Computed values

Task: estimate the DFT-PBEsol result for a neutral Pd vacancy in PdAu3 [I4/mmm] (32-atom cell).
Answer: DOS within ~0.4 eV of E_F 0.331 states/eV per atom

Task: estimate the PW91 result for Ag.
Answer: DOS within ~0.4 eV of E_F 0.285 states/eV per atom, G_VRH 27.70 GPa, Hill-averaged Young's modulus 75.41 GPa, single-crystal elastic constant C11 107.7 GPa, single-crystal elastic constant C12 81.93 GPa and single-crystal elastic constant C44 45.97 GPa
Experimentally, Ag (Fm-3m) has a shear modulus of 30.3 GPa (293 K, isotropic aggregate), a Young's modulus of 79 GPa (polycrystal, 291 K, worked, static or longitudinal vibrations), a C11 of 124 GPa (single crystal, 300 K), a C12 of 90.7 GPa (single crystal) and a C44 of 46.5 GPa (single crystal, 300 K).

Q: What does DFT-PBEsol give for a neutral carbon vacancy in CHfNNb [R3m, rhombohedral] (supercell size: 28 atoms)?
A: The DOS within ~0.4 eV of E_F is 0.358 states/eV per atom.

Task: estimate the DFT-PBEsol result for a neutral magnesium vacancy in HfMg [R-3m, rhombohedral] (supercell size: 32 atoms).
Answer: DOS within ~0.4 eV of E_F 0.826 states/eV per atom

Q: What does DFT-PBEsol give for a neutral ruthenium vacancy in Ru3Sb [Pm-3m, cubic] (supercell size: 32 atoms)?
A: The DOS within ~0.4 eV of E_F is 1.537 states/eV per atom.

Task: estimate the optB88-vdW result for Ag3Au2CuSn6 [R-3].
Answer: DOS within ~0.4 eV of E_F 0.373 states/eV per atom

Q: What does DFT (LDA) give for a neutral barium vacancy in Al4Ba [I4/mmm, tetragonal] ((001)-oriented, in-plane biaxial strain of +1.5%, supercell size 25 atoms)?
A: The DOS within ~0.4 eV of E_F is 0.323 states/eV per atom.

Q: What does DFT (LDA) give for a chlorine dopant on a nitrogen site in delta′-NNb (1/18 substitution)?
A: The DOS within ~0.4 eV of E_F is 0.250 states/eV per atom.

Q: What does DFT-PBEsol give for B3Hf8NO4 [R-3m, rhombohedral]?
A: The DOS within ~0.4 eV of E_F is 0.286 states/eV per atom and the alloy formation enthalpy from the R-3m parent compounds Hf2BO and Hf2NO is -31.89 meV per atom.

Task: estimate the DFT-PBEsol result for C3Ta2V [C2/c, monoclinic].
Answer: DOS within ~0.4 eV of E_F 0.437 states/eV per atom

Q: What does rev-vdW-DF2 give for C2TaW [Pmm2, orthorhombic]?
A: The DOS within ~0.4 eV of E_F is 0.582 states/eV per atom.

Q: What does DFT-r2SCAN give for B4Fe [Pnnm, orthorhombic] (remark: doubtful)?
A: The DOS within ~0.4 eV of E_F is 0.254 states/eV per atom.

Q: What does DFT-r2SCAN give for a sulfur dopant on a carbon site (site 1 of 3) in C6Ta5Zr [P-3m1, trigonal] (1/24 substitution)?
A: The DOS within ~0.4 eV of E_F is 0.272 states/eV per atom.

Q: What does AM05 give for Ni?
A: The DOS within ~0.4 eV of E_F is 1.610 states/eV per atom, the electron spin polarization in an energy window around E_F is -66.84 % and the maximum site-projected spin moment is 0.636 μB.
In experiments on it, the ordered moment is 0.62 μB (for Ni, neutron scattering).

Q: What does DFT-r2SCAN give for a neutral ruthenium-on-tantalum antisite in Ru2ScSi2Ta [Pmn2_1, orthorhombic] (supercell size: 24 atoms)?
A: The DOS within ~0.4 eV of E_F is 0.497 states/eV per atom.

Q: What does DFT-PBE give for TaNbCN [P63mc] (under -0.8% of biaxial strain in the (0001) plane) (remark: doubtful: the average over energy may be far from the value at the Fermi level itself, and can even change the other way)?
A: The DOS within ~0.4 eV of E_F is 0.297 states/eV per atom.

Task: estimate the r2SCAN+rVV10 result for a nickel dopant on a palladium site (next to 12 Pd) in Pd2Pt [P-3m1, trigonal] (1/16 substitution) (remark: doubtful).
Answer: DOS within ~0.4 eV of E_F 1.250 states/eV per atom and electron spin polarization in an energy window around E_F -28.17 %

Task: estimate the rev-vdW-DF2 result for C5TiWZr3 [R3m, rhombohedral].
Answer: DOS within ~0.4 eV of E_F 0.249 states/eV per atom

Task: estimate the DFT-PBE result for a neutral native bismuth interstitial in CuAu-type BiNa (supercell size: 32 atoms).
Answer: DOS within ~0.4 eV of E_F 0.376 states/eV per atom

Task: estimate the DFT-r2SCAN result for Co3Ge2SiTi3 [P3, trigonal].
Answer: DOS within ~0.4 eV of E_F 0.666 states/eV per atom

Q: What does DFT-PBE give for BaPd2PSb [P4mm] (remark: doubtful)?
A: The DOS within ~0.4 eV of E_F is 0.410 states/eV per atom.

Task: estimate the DFT-PBEsol result for Ta3HfNbC5 [Cm].
Answer: DOS within ~0.4 eV of E_F 0.641 states/eV per atom and alloy formation enthalpy from the Cm parent compounds Ta3Nb2C5 and Ta3Hf2C5 2.433 meV per atom

Task: estimate the rev-vdW-DF2 result for Sb substituting for Se (site 2 of 3) in SnPt2Se6 [P-3m1] (4.17% Sb).
Answer: DOS within ~0.4 eV of E_F 0.269 states/eV per atom

Q: What does DFT-PBE give for Co3NiSi8 [I4/mmm, tetragonal]?
A: The DOS within ~0.4 eV of E_F is 0.259 states/eV per atom.